First-principles data

Task: estimate the rVV10 result for HgTe (F-43m, No. 216) (remark: without LO-TO splitting).
Answer: highest Γ-point phonon frequency 100 cm⁻¹
Experiment gives HgTe (zinc blende, F-43m) a highest zone-centre phonon of 116 cm⁻¹ (film, 1.5 K, resonant Raman scattering).

Task: estimate the AM05 result for MgAl₂O₄ spinel (Fd-3m, No. 227) (remark: without LO-TO splitting).
Answer: highest Γ-point phonon frequency 741 cm⁻¹
Experimentally, it has a highest zone-centre phonon of 768 cm⁻¹ (cubic spinel, single crystal, confocal Raman).